According to PBE, NiAs-type SnCu [P6_3/mmc, No. 194] has a D_calc of 7.825 g/cm^3, a mean nearest-neighbor separation of 2.638 Å, a unit-cell parameter a of 4.192 Å, a cell length c of 5.083 Å and an average of the 8 shortest interatomic distances from the Cu site of 2.686 Å. Measurements on it find a = 4.198, c = 5.096 Å (NiAs type, 298 K).

At the PBEsol level, RuZrSr2O6 [I4/m, No. 87] shows a cell volume per atom of 12.8 Å³/atom.

At the r2SCAN level, YbNaS2 [R-3m, No. 166] (+2% [0001] uniaxial strain) (remark: 4f levels left out) shows a calculated lowest direct bandgap of 3.654 eV.

According to PBEsol, CoRu [Pm, No. 6] ((001) in-plane biaxial strain of -0.75%) has a cell volume per atom of 11.8 Å³/atom.

According to PBEsol, Pb3Si4C5Ge2 [Cm, No. 8] has a density of states within about 0.4 eV of the Fermi energy of 0.264 states/eV per atom.

According to HSE06@PBE, TeMoO6 [P4/mbm, No. 127] (under 10 GPa) has a calculated E_g of 2.36 eV.

At the PBE level, Al2BiLaO6 [R32, No. 155] ((0001) in-plane biaxial strain of -3%) shows a cell volume per atom of 10.7 Å³/atom.

According to PBE, SnHfO4 [P-4m2, No. 115] has a lowest Γ-point phonon frequency excluding acoustic modes (imaginary reported as negative) of 82.59 cm⁻¹.

At the Vashishta (force field) level, β-quartz SiO2 (remark: without LO-TO splitting) shows a highest phonon wavenumber at q = 0 (without LO–TO splitting) of 592 cm⁻¹. In the lab, SiO2 (rutile (stishovite), P42/mnm) shows a highest zone-centre phonon of 967 cm⁻¹ (Raman scattering).

According to PBE, WZrS4 [P-6m2, No. 187] (remark: doubtful: it includes the strain energy of another functional's geometry) has a ΔE_f of -1.03 eV/atom.

At the PET-OMAD-S (machine-learned potential) level, MgCdIn4Se8 [F-43m] shows a ΔE_f of -0.61 eV/atom.

According to r2SCAN, WBaO3 [Pm-3m, No. 221] has a density of states within about 0.2 eV of the Fermi energy of 0.340 states/eV per atom, a polycrystalline shear modulus in the Voigt-Reuss-Hill approximation of 99.94 GPa, a Hill-averaged Young's modulus of 258.0 GPa, an elastic stiffness constant C11 of 380.6 GPa, an elastic stiffness constant C12 of 118.0 GPa and an elastic stiffness constant C44 of 83.19 GPa.

At the HSE06@PBE level, HfZn2GeO6 [R-3, No. 148] (lattice parameters set to Zn2HfSnO6 values) shows a calculated E_g of 4.15 eV.

At the PBE level, ordered Sc0.5In0.5N [R-3m, No. 166] shows a cell volume per atom of 12.2 Å³/atom.

At the rigid-ion Morse (force field) level, MgZn3O4 [Cm] (+2.4% biaxial strain in the (100) plane) (remark: without LO-TO splitting) shows a highest phonon wavenumber at q = 0 (without LO–TO splitting) of 637 cm⁻¹.

According to SevenNet-0 (machine-learned potential), Ga4Cu4NiPt [P4mm, No. 99] (remark: without LO-TO splitting) has a highest phonon wavenumber at q = 0 (without LO–TO splitting) of 242 cm⁻¹.

According to PBEsol, NaCl-type LiH (remark: without LO-TO splitting) has a highest phonon wavenumber at q = 0 (without LO–TO splitting) of 622 cm⁻¹. In experiments on LiH (Fm-3m), the highest zone-centre phonon is 592 cm⁻¹ (zone-centre TO phonon).

According to PBE, Ba2S3 [I4_1md, No. 109] has an elastic stiffness constant C33 of 72.90 GPa, an elastic stiffness constant C44 of 7.14 GPa, a VRH Poisson's ratio of 0.331, a polycrystalline longitudinal sound velocity of 3.471 km s⁻¹, a v_t (polycrystal) of 1.746 km s⁻¹ and a Debye temperature from elastic wave velocities of 187.6 K.

At the PET-OMat-S (machine-learned potential) level, InAu [P4/mmm, No. 123] (relaxed from P4/mmm) shows a cell volume per atom of 21.4 Å³/atom.

According to PBEsol, rock-salt SnSb [Fm-3m, No. 225] ((001) in-plane biaxial strain of +2.4%) has a cell volume per atom of 29.4 Å³/atom. Measurements on unstrained SnSb (Fm-3m) find a volume of 28.79 Å³/atom (diffraction).

At the rev-vdW-DF2 level, PbGe2SnTe5 [P3m1, No. 156] (under 1 GPa) shows a cell volume per atom of 29.4 Å³/atom.

According to r2SCAN, half-Heusler BiCoZr (-0.75% [110] uniaxial strain) has a strain energy E_s of 0.582 meV/atom and an applied uniaxial stress (σ > 0 for tension) of -1.213 GPa.

At the MACE-MPA-0+D3(BJ) (machine-learned potential) level, WS2 [P6_3/mmc, No. 194] (+2.4% [11-20] uniaxial strain) shows a cell volume per atom of 18.2 Å³/atom. Experiment gives unstrained WS2 (P63/mmc) a volume of 17.68 Å³/atom (diffraction).

According to PET-OMat-S (machine-learned potential), LaPt5 [P6/mmm] has a cell volume per atom of 19.0 Å³/atom. In the lab, it shows a volume of 18.42 Å³/atom (diffraction).

According to PBE, ordered W0.25Mo0.75SeTe [Imm2, No. 44] ((010) in-plane biaxial strain of +0.75%) has a calculated lowest direct bandgap of 0.984 eV.

According to MACE-MPA-0 (machine-learned potential), ordered Ga0.5Al0.5N [P3m1, No. 156] has a cell volume per atom of 11.2 Å³/atom.

According to SevenNet-l3i5+D3(BJ) (machine-learned potential), Cd2Zn3Te5 [R3m] has a lowest Γ-point phonon frequency excluding acoustic modes (imaginary reported as negative) of 21.87 cm⁻¹.

At the rev-vdW-DF2 level, SnGe3Se4 [Pm] shows a ΔE_f of -0.30 eV/atom.

At the LDA level, corundum-type Tl2O3 (remark: doubtful) shows a polycrystalline shear modulus in the Voigt-Reuss-Hill approximation of 37.64 GPa, a Hill-averaged Young's modulus of 103.0 GPa, an elastic stiffness constant C11 of 228.2 GPa, an elastic stiffness constant C12 of 141.7 GPa, an elastic stiffness constant C13 of 93.56 GPa and an elastic stiffness constant C33 of 134.9 GPa.

According to r2SCAN, ordered Sc0.5Al0.5N [P4/mmm, No. 123] has a directionally averaged hole effective mass (harmonic mean) of 0.326 m_0.

According to PBE, tetragonal BaTiO3 [P4mm] (-1.2% biaxial strain in the (110) plane) has a strain energy E_s of 2.879 meV/atom and an average in-plane stress (tensile positive) of -2.976 GPa.

According to HSE03, ilmenite-type MgGeO3 [R-3] has a calculated lowest direct bandgap of 5.946 eV. In the lab, MgGeO3 (Pbca) shows an optical gap of 5.68 eV (polycrystal, 295 K, diffuse reflectance).